formula, symmetry, system, experimental value, functional, computed smallest direct gap [eV]
ordered Sc0.75Ga0.25N, "C2/m, No. 12", -, -, PBEsol, 0.443
GeSi6C7, R3m, -0.5% uniaxial strain along [11-20], -, PBE, 3.079
Mg4CdZnO6, "P-3m1, No. 164", "+2% strain along the [11-20] axis, no transverse cell relaxation", -, PBEsol, 2.099
MoO2, -, two-dimensional structure, -, PBEsol, 1.818
BaCu2S2, "I4/mmm, No. 139", +2% strain applied along the [100] axis, "unstrained BaCu2S2 (α, Pnma): band gap = 2.3 eV", HSE06, 1.241
ferroelectric orthorhombic HfO2, -, (001) plane strained biaxially by -0.75%, unstrained HfO2 (phase not stated): smallest direct gap = 5.9 eV, LDA, 4.471
YScO3, "P63/mmc, No. 194", (0001) plane strained biaxially by +3%, -, HSE06, 4.854
CsPbI3, I4/mcm, +3.6% uniaxial strain along [100], -, PBE+D3, 1.454
MgPb3ZnTe5, Cm, -, -, HSE06@PBE, 0.913
sinoite (Si2N2O), -, (100) plane strained biaxially by +2%, -, r2SCAN, 5.189
CsBiO2, "C2/c, No. 15", -, -, PBEsol0, 4.053
LiGaS2, R-3m, -, "LiGaS2 (orthorhombic Pna21): band gap = 4.15 eV (single crystal, optical absorption)", RPBE, 1.711